Computed values

r2SCAN run on CuNi3Se6 (space group R3) finished: cell volume per atom = 17.7 Å³ per atom
r2SCAN+U run on Hg2Co2O2(SO4)2·H2O (space group Pbcm) finished: cell volume per atom = 11.8 Å³ per atom [experiment: volume 11.78 Å³/atom (diffraction)]
r2SCAN run on Zn4InSn (space group F-43m) finished: cell volume per atom = 18.4 Å³ per atom
r2SCAN run on Er3NiGaS7 (space group P6_3) finished: cell volume per atom = 19.9 Å³ per atom
r2SCAN run on Pt2ZnAl (space group P4/mmm) finished: cell volume per atom = 14.2 Å³ per atom
r2SCAN run on PdAg (space group I4_1/amd) finished: cell volume per atom = 16.0 Å³ per atom
r2SCAN+U run on MgNiAl4O8 (space group R3m) finished: cell volume per atom = 9.4 Å³ per atom
r2SCAN run on Sc2TiZn (space group P4/mmm) finished: cell volume per atom = 19.9 Å³ per atom
r2SCAN run on HoPdBi (space group F-43m) finished: cell volume per atom = 24.5 Å³ per atom
r2SCAN+rVV10 run on TlYSn2Br8 (space group P2/m) finished: cell volume per atom = 35.2 Å³ per atom
r2SCAN+rVV10 run on Ag3OsBr2Cl6 (space group C2/m) finished: cell volume per atom = 24.0 Å³ per atom
r2SCAN run on Sc3HfNi4 (space group I4/mmm) finished: cell volume per atom = 15.7 Å³ per atom
r2SCAN+rVV10 run on RbLuNiS3 (space group P2_1/m) finished: cell volume per atom = 24.7 Å³ per atom
r2SCAN+U+rVV10 run on KAgMoBr6 (space group C2/c) finished: cell volume per atom = 32.2 Å³ per atom
r2SCAN+rVV10 run on Sr2CaSbN (space group P4/mmm) finished: cell volume per atom = 25.9 Å³ per atom
r2SCAN+U run on Ag5Cu3HP4O16 (space group C2/c) finished: cell volume per atom = 11.9 Å³ per atom [experiment: volume 11.91 Å³/atom (293 K, diffraction)]
r2SCAN run on Y2Co2Zn (space group C2/c) finished: cell volume per atom = 18.6 Å³ per atom
r2SCAN+U run on Tb2ZnMnO6 (space group P2_1/c) finished: cell volume per atom = 11.1 Å³ per atom
r2SCAN run on HfPdGa (space group P-62c) finished: cell volume per atom = 17.0 Å³ per atom [experiment: volume 16.99 Å³/atom (293 K, diffraction)]
r2SCAN run on Y2Ni3RuAs4 (space group P-4m2) finished: cell volume per atom = 16.2 Å³ per atom
r2SCAN+rVV10 run on Rb2TlAg2Br7 (space group I4/mmm) finished: cell volume per atom = 31.8 Å³ per atom
r2SCAN run on V2InSn2 (space group Cmce) finished: cell volume per atom = 19.9 Å³ per atom
r2SCAN run on AmTiSbO6 (space group P312) finished: cell volume per atom = 13.2 Å³ per atom
r2SCAN run on Sc4SbSe2 (space group Cmcm) finished: cell volume per atom = 22.3 Å³ per atom
r2SCAN run on Cr2NiPt5 (space group Pbam) finished: cell volume per atom = 14.3 Å³ per atom
r2SCAN+rVV10 run on SiCH2Cl3 (space group P2_1/c) finished: cell volume per atom = 18.8 Å³ per atom [experiment: volume 19.73 Å³/atom (205 K, diffraction)]
r2SCAN+U run on CsGdNiO3 (space group Cmcm) finished: cell volume per atom = 18.4 Å³ per atom
r2SCAN+rVV10 run on C14H12F2N4O4 (space group Cc) finished: cell volume per atom = 9.7 Å³ per atom
r2SCAN+rVV10 run on Ce(HPO3)2 (space group P-3m1) finished: cell volume per atom = 13.5 Å³ per atom [experiment: volume 14.28 Å³/atom (293 K, diffraction)]
r2SCAN+rVV10 run on C26H28N6 (space group P-1) finished: cell volume per atom = 9.2 Å³ per atom
r2SCAN run on Cs2Sn(PO4)2 (space group P-3) finished: cell volume per atom = 17.5 Å³ per atom
r2SCAN+U run on Mn3Fe2Nb(PO4)6 (space group P1) finished: cell volume per atom = 12.4 Å³ per atom